DFT results

Compound, Symmetry, System, Functional, Remark, Result, experiment
orthorhombic As₂Se₅, Fdd2, "Sb-on-Se substitution (next to 1 As and 1 Se), substitution level 1/20", M08-SO, doubtful, calculated widest gap near the Fermi level 3.006 eV; net spin moment of the cell 1 μB; largest spin moment on one atom 0.549 μB, -
orthorhombic P₄N₆O, Pnnm, "Ge-on-P substitution (next to 4 N), substitution level 1/16", HSE06 hybrid DFT, -, calculated widest gap near the Fermi level 5.061 eV; calculated gap between filled and empty levels 0.753 eV; net spin moment of the cell 1 μB; largest spin moment on one atom 0.215 μB, -
Ge2N2O, Cmc21, "Br substituting for N, 1 in 16", HISS, -, calculated widest gap near the Fermi level 3.084 eV; calculated gap between filled and empty levels 3.084 eV, -
tetragonal SnHgCu₂S₄, I4̄2m, "Ag-on-Sn substitution, substitution level 1/5", HSE06 hybrid DFT, -, calculated widest gap near the Fermi level 0.624 eV; calculated gap between filled and empty levels 0.000 eV, "undoped SnHgCu2S4 (I-42m): band gap 0.83 eV (powder, UV/Vis/NIR diffuse reflectance)"
Ba2LaTaO6, C2/m, "Mn substituting for Ta, 1 in 4", r2SCAN+rVV10, -, calculated widest gap near the Fermi level 2.074 eV; calculated gap between filled and empty levels 0.157 eV, -
monoclinic ScSb₃S₆, P2₁/m, -, vdW-DF, -, calculated widest gap near the Fermi level 0.791 eV; calculated gap between filled and empty levels 0.791 eV, -
monoclinic OsCs₂O₂F₄, C2/m, "neutral interstitial F, 36-atom simulation cell", AM05, -, calculated widest gap near the Fermi level 1.221 eV; calculated gap between filled and empty levels 0.000 eV, -
HgCN2, P21/c, -, HSE06 hybrid DFT, -, calculated widest gap near the Fermi level 2.957 eV; calculated gap between filled and empty levels 2.957 eV, -
tetragonal InBa₃Se₄Cl, I4/mcm, "Sn-on-In substitution, substitution level 1/4", DSH, -, calculated widest gap near the Fermi level 1.822 eV; calculated gap between filled and empty levels 1.271 eV; net spin moment of the cell 1 μB; largest spin moment on one atom 0.218 μB, -
hexagonal Ga₃P₂As, P6₃mc, "Cd-on-Ga substitution (next to 1 As and 3 P), substitution level 1/24", MN15, -, calculated widest gap near the Fermi level 1.883 eV; calculated gap between filled and empty levels 0.000 eV, -
orthorhombic InAgSTe, I2₁2₁2₁, -, PBE0, -, calculated widest gap near the Fermi level 1.777 eV; calculated gap between filled and empty levels 1.777 eV, -
6H-ZnS, P63mc, -, mBJ, -, calculated widest gap near the Fermi level 3.779 eV; calculated gap between filled and empty levels 3.779 eV, band gap 3.84 eV (6H)